First-principles data

r²SCAN+U predicts that monoclinic Nb2MoO6 (P2/c) has a pressure coefficient of the highest-frequency mode of 3.6 cm-1/GPa, a Grueneisen coefficient of the highest-lying vibrational mode of 0.88, a minimum of −∂ln ωi/∂ln V over modes with ωi ≥ 50 cm-1 of -0.13 and a bulk modulus (K) of 178 GPa.
r²SCAN and r²SCAN+rVV10 predicts that defect chalcopyrite HgGa2Se4 (remark: signs depend on the cell's orientation) has a linear electro-optic coefficient r41 of -5.71 pm/V, a linear electro-optic coefficient r63 of -4.65 pm/V, a linear electro-optic coefficient r51 of 0.86 pm/V and a linear electro-optic coefficient r13 of 0.75 pm/V.
r²SCAN + SOC gives conduction electrons in monoclinic Bi4Se5S (C2/m) (remark: The undoped crystal's own electrons and holes change the coefficient by 10 μV/K or more up to 10¹⁹ per cm³ at 300 K, up to 10²⁰ at 600 K and up to 10²⁰ at 900 K, and the second set's often at heavier doping and lower temperature too. Those values hang on the overlap, and on giving electrons and holes the same relaxation time. r2SCAN can close a real gap. HSE06 gives these bands a gap of 0.07 eV) a thermoelectric power (TEP) at 900 K with doping of 1e+18 per cubic centimetre of -75 μV K⁻¹, a thermoelectric power (TEP) at 900 K with doping of 1e+19 per cubic centimetre of -77 μV K⁻¹, a thermoelectric power (TEP) at 900 K with doping of 1e+20 per cubic centimetre of -90 μV K⁻¹ and a thermoelectric power (TEP) at 900 K with doping of 1e+21 per cubic centimetre of -59 μV K⁻¹.
DFT-r2SCAN gives wülfingite (Zn(OH)2) a vibrational Helmholtz energy A_vib at 50 K of 164 meV per atom, a vibrational Helmholtz energy A_vib at 100 K of 163 meV per atom, a vibrational Helmholtz energy A_vib at 200 K of 155 meV per atom, a vibrational Helmholtz energy A_vib at 298 K of 143 meV per atom, a vibrational Helmholtz energy A_vib at 600 K of 77 meV per atom and a vibrational Helmholtz energy A_vib at 1000 K of -55 meV per atom.
r²SCAN + SOC predicts that rhombohedral Zr2Ru3Sb2 (R3m) (remark: The undoped crystal's own electrons and holes change the coefficient by 10 μV/K or more up to 10¹⁸ per cm³ at 600 K and up to 10¹⁹ at 900 K, and the second set's often at heavier doping and lower temperature too. Those values hang on the gap, and on giving electrons and holes the same relaxation time. HSE06 gives these bands a gap of 1.15 eV) has an undoped thermopower at 600 K with ∇T along a of 530 μV K⁻¹, an undoped thermopower at 900 K with ∇T along a of 386 μV K⁻¹, a thermopower S (undoped, c direction, 600 K) of 433 μV K⁻¹ and a thermopower S (undoped, c direction, 900 K) of 310 μV K⁻¹.
DFT-HSE06 predicts that triclinic CuSb6O8(SO4)2 (P-1) has a high-frequency dielectric constant of 3.89, a refractive index n of 1.97, a birefringence of 0.091, a reflectivity below the band gap of 0.107 and an electronic part of the polarisability (αel) of 42.5 Å³ per formula unit.
r²SCAN+rVV10 gives orthorhombic RbErZnTe3 (Cmcm) (remark: without LO-TO splitting) a maximum zone-center phonon frequency (no LO-TO splitting) of 190 1/cm.
DFT-HSE06 gives rhombohedral Na4Zr2Ge3O12 (R-3c) a high-frequency dielectric constant of 2.98, a refractive index n of 1.73, a birefringence of 0.045, a reflectivity below the band gap of 0.071 and an electronic part of the polarisability (αel) of 27.6 Å³ per formula unit.
HSE06 + SOC gives hole carriers in kotoite-type Cd3(BO3)2 a thermoelectric power (TEP) at 600 K with doping of 1e+18 per cubic centimetre of 664 μV K⁻¹, a thermoelectric power (TEP) at 600 K with doping of 1e+19 per cubic centimetre of 466 μV K⁻¹, a thermoelectric power (TEP) at 600 K with doping of 1e+20 per cubic centimetre of 273 μV K⁻¹ and a thermoelectric power (TEP) at 600 K with doping of 1e+21 per cubic centimetre of 116 μV K⁻¹.
DFT-r2SCAN predicts that monoclinic Ba2Cu2ZrS5 (C2/m) has an rms vibrational amplitude of Ba in the a direction at 298 K of 0.105 angstrom, an rms displacement of Ba along the b axis at 298 K of 0.088 angstrom, a r.m.s. amplitude of thermal vibration of Ba along the c-axis at T = 298 K of 0.128 angstrom, an rms vibrational amplitude of Cu in the a direction at 298 K of 0.108 angstrom, an rms displacement of Cu along the b axis at 298 K of 0.124 angstrom and a r.m.s. amplitude of thermal vibration of Cu along the c-axis at T = 298 K of 0.104 angstrom.
DFT-r2SCAN gives perovskite CaTcO3 a volume per atom of 11.6 Å³/atom. Experimentally, it has a volume of 11.56 Å³/atom (293 K, diffraction).
DFT-r2SCAN gives monoclinic AgSO3F (P21) a highest LO frequency of the IR-active modes of 1328 1/cm.
r²SCAN+rVV10 predicts that kermesite (Sb2OS2) (at 300 K) has a wavenumber below which modes carry 50% of the heat in a polycrystal with 100 nm grains of 44 1/cm and a wavenumber below which modes carry 90% of the heat in a polycrystal with 100 nm grains of 365 1/cm.
r²SCAN+U+rVV10 gives monoclinic Mn2PdO6 (C2/m) a root-mean-square displacement of Mn along one axis at 0 K of 0.036 angstrom, a root-mean-square displacement of Pd along one axis at 0 K of 0.030 angstrom and a root-mean-square displacement of O along one axis at 0 K of 0.051 angstrom.
DFT-r2SCAN predicts that Mg2Te2O7 (Cm) has a Fröhlich polaron constant α of conduction electrons of 3.33, a conduction-band polaron binding energy of 210 meV, an electron polaron mass of 2.6 m0, a Fröhlich coupling constant α for holes of 4.48, a polaron binding energy Ep (holes) of 289 meV and a ⟨ħω_LO⟩ of 61 meV.
HSE06 + SOC predicts that rhombohedral Ge4TeSe3 (R3m) has a Seebeck coefficient at zero doping and 300 K with 1/τ(E) ∝ DOS(E) of -207 μV K⁻¹, a Seebeck coefficient at zero doping and 600 K with 1/τ(E) ∝ DOS(E) of -104 μV K⁻¹ and a Seebeck coefficient at zero doping and 900 K with 1/τ(E) ∝ DOS(E) of -76 μV K⁻¹.